First-principles data

r2SCAN run on cubic perovskite sodium magnesium fluoride finished: ρ_calc = 2.948 g/cm3, ⟨dNN⟩ = 2.105 Å, a-axis lattice constant = 3.887 Å, ⟨dNN⟩ (Na site, 12-fold coordination) = 2.749 Å; vs expt.: a = 3.955 Å (perovskite, high-temperature form, above 900 C); NaMgF3 (neighborite, perovskite type, Pcmn, Pnma): density = 3.058 g/cm³ (X-ray density)
PW91 run on rutile vanadium dioxide [P4_2/mnm] finished: average DOS within approximately ±0.2 eV of the Fermi level = 0.507 states/eV per atom, spin polarisation in the vicinity of the Fermi level = 99.62 %, largest atomic spin magnetic moment = 1.066 μB
PET-MAD-S 1.6 (machine-learned potential) run on zirconium titanium nitride (ZrTi2N3) [I4/mmm], (001) plane strained biaxially by -2% finished: atomic volume = 10 Å3/atom
mBJ run on hafnium tin oxide (HfSn3O8) [C222], (001) plane strained biaxially by -2.25% (remark: doubtful) finished: orientationally averaged effective hole mass (harmonic average) = 2.843 m_e
PBEsol run on NiCuAl2 [P4/mmm], +2.4% biaxial strain in the (001) plane (remark: doubtful) finished: direction-averaged in-plane stress σip (positive for tension) = 3.056 GPa
r2SCAN run on Nb2CN [P4/mmm], -0.5% biaxial strain in the (001) plane finished: atomic volume = 11 Å3/atom
r2SCAN run on Ga4TeSeS2, sheet, +2% biaxial strain in its plane finished: electron effective mass m* = 0.20 m_e
PBE+D3(BJ) run on MoReS2Te2 [P-6m2] finished: atomic volume = 20 Å3/atom
PBEsol run on niobium molybdenum selenide (NbMoSe4) [P-6m2], (0001) plane strained biaxially by +0.75% finished: calculated bandgap energy = 0.0 eV
LDA run on lead tin sulfide (PbSnS2) [R-3m] finished: isotropic shear modulus μ (Hill approximation) = 36.67 GPa, VRH-averaged elastic modulus E = 92.58 GPa, single-crystal elastic constant C11 = 111.2 GPa, single-crystal elastic constant C12 = 32.00 GPa, single-crystal elastic constant C13 = 51.04 GPa, single-crystal elastic constant C33 = 94.15 GPa
PBE run on cadmium [R-3m] finished: atomic volume = 24 Å3/atom; vs expt.: Cd (P63/mmc): volume = 21.59 Å³/atom (diffraction)
r2SCAN run on InB2Sb3 [P3m1] finished: ρ_calc = 5.867 g/cm3, ⟨dNN⟩ = 2.373 Å, a-axis lattice constant = 3.586 Å, unit cell dimension c = 25.50 Å, ⟨dNN⟩ (B site, 4-fold coordination) = 2.243 Å